MgO [Fm-3m] was studied in PBE+U, where its volume equals 9.6 Å³/atom. As measured, MgO (Fm-3m) has a volume of 9.35 Å³/atom (300 K, diffraction).

Within GFN1-xTB (tight binding), SnSi<sub>4</sub>Ge<sub>5</sub> [Cm, #8] (uniaxially strained by +0.75% along [010]) is found to have a volume of 24.0 Å³/atom.

cuprite cuprous oxide (uniaxially strained by +3% along [111]) was studied in MACE-MPA-0+D3(BJ) (machine-learned potential), where its volume equals 12.8 Å³/atom. Measurements on unstrained Cu2O (Pn-3m) find a volume of 12.97 Å³/atom (diffraction).

Hf3SnO8 [Amm2] was studied in DFT (PBEsol), where its volume equals 11.0 Å³/atom.

Within SevenNet-0 (machine-learned potential), Ir<sub>4</sub>InAgO<sub>8</sub> [F-43m, #216] is found to have a volume of 13.2 Å³/atom.

Within PET-MAD-S 1.6 (machine-learned potential), CdZn9 [Amm2] (remark: doubtful: it relaxed to a cell whose proportions differ from the given one's by over 8%) is found to have a volume of 15.0 Å³/atom.

Within GFN1-xTB (tight binding), Ge<sub>3</sub>Sn [P-4m2, #115] (uniaxially strained by -1.2% along [110]) is found to have a volume of 26.0 Å³/atom.

Sn<sub>2</sub>PbAu<sub>2</sub>In [R3m, #160] was studied in DFT-LDA, where its volume equals 24.6 Å³/atom.

Within DFT (PBEsol), halite (sodium chloride) (uniaxially strained by -1% along [001]) is found to have a volume of 21.7 Å³/atom. When unstrained NaCl (Fm-3m) is measured, the volume is 22.43 Å³/atom (298 K, diffraction).

Within DFT-LDA, InTlNP [R3m, #160] is found to have a volume of 20.7 Å³/atom.

Within DFT (r2SCAN), Mo<sub>5</sub>W<sub>3</sub>N<sub>8</sub> [P-6m2, #187] (external pressure of 2 GPa) is found to have a volume of 10.0 Å³/atom.

Pb2HfZrO6 [I4mm] (+1% biaxial strain in the (110) plane) was studied in PET-OMat-S (machine-learned potential), where its volume equals 14.9 Å³/atom.

Nb3VO8 [Cmmm] was studied in PET-OMat-S (machine-learned potential), where its volume equals 12.1 Å³/atom.

Within AM05, Pt<sub>3</sub>Co<sub>3</sub>Fe<sub>2</sub> [P-4m2, #115] (+1.6% biaxial strain parallel to (001)) is found to have a volume of 12.7 Å³/atom.

Within PBE+D3(BJ), Al<sub>2</sub>SeS [P-6m2, #187] (-2.25% biaxial strain parallel to (0001)) is found to have a volume of 22.2 Å³/atom.

Mo4SSe7 [Cm] (+1.6% biaxial strain in the (100) plane) was studied in PET-MAD-S 1.6+D3(BJ) (machine-learned potential), where its volume equals 20.9 Å³/atom.

SnTiSi<sub>2</sub>O<sub>8</sub> [P3, #143] was studied in MACE-MPA-0 (machine-learned potential), where its volume equals 19.5 Å³/atom.

Nb<sub>2</sub>ZrHfO<sub>8</sub> [Pmm2, #25] (+1% biaxial strain parallel to (001)) was studied in PW91, where its volume equals 11.3 Å³/atom.

PdCs<sub>2</sub>C<sub>2</sub> [P-3m1, #164] was studied in PET-OMAD-S (machine-learned potential), where its volume equals 28.2 Å³/atom. When PdCs2C2 (P-3m1) is measured, the volume is 29.02 Å³/atom (diffraction).

GePb<sub>5</sub>C<sub>5</sub>Sn [Cm, #8] was studied in DFT-LDA, where its volume equals 18.4 Å³/atom.

Within DFT (PBE), huntite-type Ga<sub>3</sub>YB<sub>4</sub>O<sub>12</sub> is found to have a volume of 9.9 Å³/atom.

InHg [R-3m, #166] was studied in DFT (r2SCAN) (remark: doubtful: the k-mesh, or the interpolation on it, may be too coarse), where its volume equals 25.7 Å³/atom. As measured, it has a volume of 24.12 Å³/atom (diffraction).

SrBiO2I [Cmcm] was studied in DFT (PBE), where its volume equals 24.0 Å³/atom. When it is measured, the volume is 22.80 Å³/atom (diffraction).

Zn2SSe [P3m1] (+0.75% uniaxial strain along [11-20]) was studied in Stillinger-Weber (force field), where its volume equals 21.5 Å³/atom.

Within PET-OMat-S (machine-learned potential), Os<sub>2</sub>TiHfAs<sub>2</sub> [Amm2, #38] (+0.5% biaxial strain parallel to (100)) is found to have a volume of 16.0 Å³/atom.

RuCrCl<sub>3</sub>Br<sub>3</sub> [R3, #146] was studied in rev-vdW-DF2, where its volume equals 23.8 Å³/atom.

Within DFT (r2SCAN), Ga<sub>4</sub>InN<sub>5</sub> [I-4, #82] is found to have a volume of 12.4 Å³/atom.

Within PET-MAD-S 1.6 (machine-learned potential), Ta<sub>2</sub>ScLuO<sub>8</sub> [Cm, #8] is found to have a volume of 14.2 Å³/atom.

KLaWO4 [I4mm] was studied in DFT (PBE), where its volume equals 14.3 Å³/atom.

Within MACE-MPA-0 (machine-learned potential), AuAg<sub>2</sub>PdIn [R3m] (-1.2% (0001) biaxial strain) is found to have a volume of 18.4 Å³/atom.

Within DFT (PBEsol), hcp magnesium is found to have a volume of 22.5 Å³/atom. As measured, Mg (P63/mmc) has a volume of 23.24 Å³/atom (diffraction).

Within PET-OMat-S (machine-learned potential), MoTa<sub>3</sub>O<sub>8</sub> [Immm, #71] (external pressure of 20 GPa) is found to have a volume of 11.3 Å³/atom.